| Crystal | Symmetry | System | Method | Volume per atom [Å³ per atom] | lab value |
|---|---|---|---|---|---|
| cubic SnTe | - | - | PET-OMAD-S (machine-learned potential) | 31.0 | volume 31.11 Å³/atom (diffraction) |
| CaLiBi | I4/mmm | - | optB86b-vdW | 27.2 | - |
| InGaAl2P3As | Cm | - | LDA | 21.8 | - |
| trigonal Hg3SSe2 | P3m1 | at 8 GPa | r²SCAN | 25.3 | - |